Computed values

compound, space group, method, remark, ΔH_f [eV/atom], experimental value
TaNiGe, #186, DFT (r2SCAN), -, -0.35, -
RbPdH3, #194, DFT (r2SCAN), -, -0.24, -
Li2AgPSeS3, #8, DFT-PBEsol, -, -0.66, -
TaPtAl, #107, r2SCAN+D3(BJ), -, -0.74, -
CsGaS2-mC16, -, DFT (r2SCAN), -, -1.27, -
Nb2Pd, #129, vdW-DF-cx, -, -0.23, -
In2Ga4AlAsSb6, Cm, DFT (r2SCAN), -, -0.25, -
LaAu3B, #221, PET-OMAD-S (machine-learned potential), -, -0.27, -
RuS2, #136, MACE-MPA-0 (machine-learned potential), -, -0.26, RuS2 (Pa-3): formation enthalpy -206 kJ/mol
Cd2TiSe2S2, #42, PET-OMAD-S (machine-learned potential), -, -0.73, -
CsVI3, #194, DFT (r2SCAN), not the ground state, -1.40, -
MgAg2TiSe4, #82, hybrid DFT (HSE06), -, -0.86, -
Ag2Ru5, #139, rMS-RPBEl, doubtful: it includes the strain energy of another functional's geometry, 0.25, -
full-Heusler TaFe2Al, Fm-3m, DFT-PBEsol, -, -0.48, -
RuOF, #156, r2SCAN-L, doubtful: it includes the strain energy of another functional's geometry, -1.18, -
YSc6InN8, Cmmm, hybrid DFT (HSE06), -, -1.73, -
Mg3Pt2AuGa3, #189, AM05, -, -0.57, -
MgCd2Hg2O5, #1, r2SCAN+rVV10, -, -1.15, -
AgGa2BiTe2, #119, DFT-PBEsol, -, -0.10, -
Cd3Se2Te, #21, DFT (LDA), doubtful: it includes the strain energy of another functional's geometry, -0.45, -
ordered PbS0.5Se0.5, #122, hybrid DFT (HSE06), -, -0.37, -
LaYCN2O2, #156, SevenNet-l3i5 (machine-learned potential), -, -2.18, -
SrMgAuSi2, #119, DFT (r2SCAN), -, -0.52, -
In5P2As2Sb, #8, PET-OMAD-S (machine-learned potential), -, -0.16, -